First-principles data

V5Ru4Co in P4/mmm (-2.25% biaxial strain in the (001) plane, other dimensions held) was studied in DFT (r2SCAN), where its spin polarisation in the vicinity of the Fermi level equals 63.86 %, its largest single-site spin moment (m_max) equals 1.485 μ_B, its strain energy per atom equals 24.98 meV/atom and its average in-plane normal stress (+ tensile, − compressive) equals -13.41 GPa.
Within DFT (LDA), Pb₃Se₂Sn₂Te₃ in C2/m is found to have a V/N of 29.4 Å³/atom.
Experiment gives Bi2SeTe2 (R-3m) a band gap of 0.3 eV. Within hybrid DFT (HSE06), Bi2SeTe2 in R3m is found to have a theoretical VBM–CBM gap of 0.86 eV.
Co₂FeZn in Fm3̄m was studied in HISS, where its bulk modulus K equals 122 GPa.
Within DFT-PBEsol, MgPt₂ in Fd3̄m is found to have a bulk modulus K of 177 GPa.
AlBi₃O₆ in R3 (at 9 GPa) was studied in DFT-PBEsol, where its effective mass of electrons equals 1.03 m0.
Within DFT-PBEsol, CoIrPtTi in F4̄3m is found to have an E_form of -0.25 eV per atom.
Co₃FePt in P2₁/m was studied in DFT (r2SCAN), where its electronic density of states near the Fermi level (within about 0.2 eV) equals 0.730 states/eV per atom, its spin polarisation in the vicinity of the Fermi level equals -57.53 % and its largest single-site spin moment (m_max) equals 2.971 μ_B.
Within MACE-MPA-0 (machine-learned potential), Al₂MgSe₄ in Aem2 is found to have a Hill shear modulus of 20.47 GPa, a modulus of elasticity (Hill average) of 51.66 GPa, a maximum zone-centre phonon frequency ω_max of the modelled cell of 381.3 cm^-1, a total energy with respect to the I4̄-ordered phase of 20.55 meV/atom, a Poisson's ratio (Voigt–Reuss–Hill average) of 0.262 and a polycrystalline longitudinal elastic wave velocity vl of 4.210 km s⁻¹.
C₁₆H₁₀ZnN₄S₄ in C2 (+2% biaxial strain in the (010) plane, other dimensions held) was studied in HSE06+D3(BJ) (remark: doubtful), where its effective mass of electrons equals 2.59 m0.
Ge₃NiPt₂Zr₃ in P3m1 was studied in DSH+SOC, where its theoretical VBM–CBM gap equals 0.85 eV.
Within DFT (r2SCAN), Nb4ReMo in Cmmm is found to have a longest Mo–neighbour distance in the first coordination sphere of 2.769 Å.
S₄SnTi in P4̄m2 was studied in DFT-PBEsol (remark: doubtful: the gap is so narrow that the bands may be inverted), where its harmonic mean of the directional hole effective masses equals 0.469 m0.
CoNi3 in I4/mmm (on the lattice of PtNi3) was studied in PET-OMat-S (machine-learned potential), where its bulk modulus K equals 118 GPa.
BaMoSe4 in I41/a was studied in DFT-PBEsol, where its effective mass of electrons equals 1.12 m0.
Within SevenNet-l3i5 (machine-learned potential), Ce₂Co₂GeH₂Ti in P4mm is found to have a lowest q = 0 optical phonon frequency ν_opt (minus sign if imaginary) of 64.21 cm^-1.
Within PET-OMat-S (machine-learned potential), Ge₂NiP₃ in Cm (remark: without LO-TO splitting) is found to have a highest-frequency Γ mode without LO–TO splitting of 388 cm^-1.
Ge₃Se₈Sr₂ in C2/m was studied in hybrid DFT (HSE06), where its theoretical VBM–CBM gap equals 0.52 eV.
In experiments on CH4N2O (P-421m), the highest zone-centre phonon is 3453 cm⁻¹ (film, FTIR transmission). Within r2SCAN+D3(BJ), urea (CH₄N₂O) (remark: without LO-TO splitting) is found to have a highest-frequency Γ mode without LO–TO splitting of 3601 cm^-1.
Within DFT-PBEsol, Hf₂O₈TiZr in C2/m (+1% biaxial strain in the (001) plane) is found to have a V/N of 12.0 Å³/atom.
Within hybrid DFT (HSE06), GeHg₂P₄Si in I4̄ is found to have a theoretical VBM–CBM gap of 1.46 eV.
Within EV93, Ag₂MnSb₂Se₆ in C2 (C2 order with 67% unlike pairs) is found to have an electronic density of states near the Fermi level (within about 0.4 eV) of 0.396 states/eV per atom, a spin polarisation in the vicinity of the Fermi level of 42.39 % and a largest single-site spin moment (m_max) of 3.975 μ_B.
Within hybrid DFT (HSE06), AlCa₂CrF₁₀ in P1̄ is found to have a theoretical VBM–CBM gap of 5.46 eV.
Within r2SCAN+rVV10, S₃Te₅W₄ in Cm is found to have a theoretical lowest direct band-gap energy E_dir of 1.159 eV.
Y3MoO6 in R-3 (+2% biaxial strain in the (10-10) plane) was studied in DFT (r2SCAN) (remark: doubtful: a missing or small moment may come from starting with too little spin, or none), where its V/N equals 13.4 Å³/atom.
HOTl in P1̄ (on the lattice of InHO) was studied in HSE06+D3(BJ), where its theoretical lowest direct band-gap energy E_dir equals 0.904 eV.
Within DFT (r2SCAN), O₅Sr₂Y₂ in P4/mmm is found to have a theoretical density of 4.731 g/cm^3, an average nearest-neighbor distance ⟨dNN⟩ of 2.315 Å, a lattice constant a of 4.319 Å, a cell parameter along the c axis of 8.148 Å and a mean distance d_avg of the 5 nearest atoms from the Y site of 2.175 Å.
CdHg₂S₄Zn in P3m1 was studied in AM05, where its bulk modulus K equals 61 GPa.
Within Stillinger-Weber (force field), Hg4SSe2Te in C2 is found to have a V/N of 28.6 Å³/atom.
MgO₆SrTaY in F4̄3m was studied in SevenNet-l3i5 (machine-learned potential), where its lowest q = 0 optical phonon frequency ν_opt (minus sign if imaginary) equals -276.4 cm^-1.
C₂NOZr₄ in Cmmm was studied in BEEF-vdW, where its theoretical VBM–CBM gap equals 0.00 eV.
Within AM05, CdPb₂S₄Sn in Cmmm is found to have a theoretical VBM–CBM gap of 0.00 eV.